At the r²SCAN level, TiIrGe [P6₃/mmc, hexagonal] shows a volume of 15 Å³ per atom. According to r²SCAN, NbRh [P2₁/m, monoclinic] has a mean Nb-site bond distance (CN = 12) of 2.849 Å. At the r²SCAN level, Ba₃La [P-6m2, hexagonal] (on the lattice of Ba3Sr) shows a calculated band gap Eg of 0.0 eV. At the LDA level, LaZrPt₂Ge₂ [P-3m1, trigonal] shows an electronic density of states near the Fermi level (within about 0.2 eV) of 0.496 states/eV per atom. At the GGA-PBEsol level, GaAl₄P₂As₃ [I-4m2, tetragonal] (-1.5% uniaxial strain along [110]) shows a calculated band gap Eg of 1.2 eV. At the MGGAC level, Ti₃MnFe₂ [P4/mmm, tetragonal] (at 4 GPa) shows a net magnetic moment μ of 0.1 μ_B/atom. According to GGA-PBEsol, Zr₄ZnGa [I422, tetragonal] has a phonon-limited basal-plane resistivity at 300 K of 79.09 μΩ·cm, a 300 K lattice-scattering resistivity along c of 29.68 μΩ·cm, an EPC constant λ of 0.386 and a 300 K electron mean free path of 3.792 nm. When unstrained BeS (F-43m) is measured, the band gap is 5.5 eV. According to HSE, zinc-blende BeS [F-43m] (+1% biaxial strain in the (110) plane) has a calculated band gap Eg of 4.1 eV. At the PET-OMat-S+D3(BJ) (machine-learned potential) level, Li₂TeIBr₅ [Cm, monoclinic] (+2% uniaxial strain along [100]) shows a softest optical mode frequency at q = 0 (negative if unstable) of 58.62 cm^-1. At the r²SCAN level, CuNO₃ [R-3c, rhombohedral] shows a harmonic mean of the directional hole effective masses of 2.109 m_e. At the HSE level, NaAlSe₂ [C2/c, monoclinic] (+0.8% biaxial strain in the (001) plane) shows a distance from Al to its farthest first-shell neighbor of 2.401 Å. According to CAM-B3LYP, MgCdZn₂SeS₃ [Cm, monoclinic] has a polycrystalline transverse sound velocity of 2.633 km s⁻¹ and a θD from the mean sound velocity of 309.5 K. In experiments on SrGeTeO6 (P312), a = 5.066, c = 5.404 Å (diffraction). According to r²SCAN, SrGeTeO6 [P312] has a calculated density of 5.244 g/cm^3, an average nearest-neighbor distance of 1.977 Å, a cell length a of 5.079 Å, a unit cell dimension c of 5.440 Å and a mean Ge-site bond distance (CN = 6) of 1.904 Å. According to HISS+SOC, CsRbCa₂Sb₂ [P4mm, tetragonal] has a calculated min. direct gap of 2.346 eV. At the r²SCAN level, BaSr₂Te₃ [P-3m1, trigonal] (remark: without LO-TO splitting) shows a maximum zone-center phonon frequency (no LO-TO splitting) of 151 cm^-1. At the r²SCAN level, ZnTe [P6₄22, hexagonal] (+6.75% shear strain between [0001] and [1-100]) shows a softest optical mode frequency at q = 0 (negative if unstable) of 50.64 cm^-1. According to PET-OMAD-S (machine-learned potential), Cs₄TlI₄Cl [I4, tetragonal] (-1.6% uniaxial strain along [100]) has a total energy per atom referenced to zero strain of 0.571 meV per atom and a uniaxial stress (+ tensile, − compressive) of -0.232 GPa. According to SevenNet-l3i5 (machine-learned potential), Mo₂Si₃C₅ [R3m, rhombohedral] (-1.5% uniaxial strain along [0001]) has a volume of 11 Å³ per atom. At the GGA-PBEsol level, Zr₂CuAs₄ [P-4m2, tetragonal] shows a softest optical mode frequency at q = 0 (negative if unstable) of 83.93 cm^-1. According to DD-RSH-CAM, RbZnP [P6₃/mmc, hexagonal] has a calculated band gap Eg of 1.6 eV. According to rev-vdW-DF2, Ta₂GaC [R3m, rhombohedral] has a calculated band gap Eg of 0.0 eV. According to r²SCAN, fluorite-type LuH₂ [Fm-3m, cubic] (+1.5% shear strain between [001] and [110]) has an electronic density of states near the Fermi level (within about 0.2 eV) of 0.181 states/eV per atom, an average Fermi velocity of 7.685 10⁵ m/s, an isotropically averaged Drude plasma energy of 5.262 eV, a mean ρ0 × λ over crystal directions of 13.94 10⁻¹⁶ Ω m², a total energy per atom referenced to zero strain of 0.614 meV per atom and a τ_shear of 1.270 GPa. At the r²SCAN+rVV10 level, TaNi5 [Cmmm] (-2.25% biaxial strain in the (001) plane, other dimensions held) shows an electronic density of states near the Fermi level (within about 0.2 eV) of 0.740 states/eV per atom, a total energy per atom referenced to zero strain of 20.31 meV per atom and a mean in-plane normal stress in the tension-positive convention of -13.52 GPa. At the TASK level, MgPb2SSe2 [P3m1] shows a harmonic mean of the directional hole effective masses of 0.252 m_e.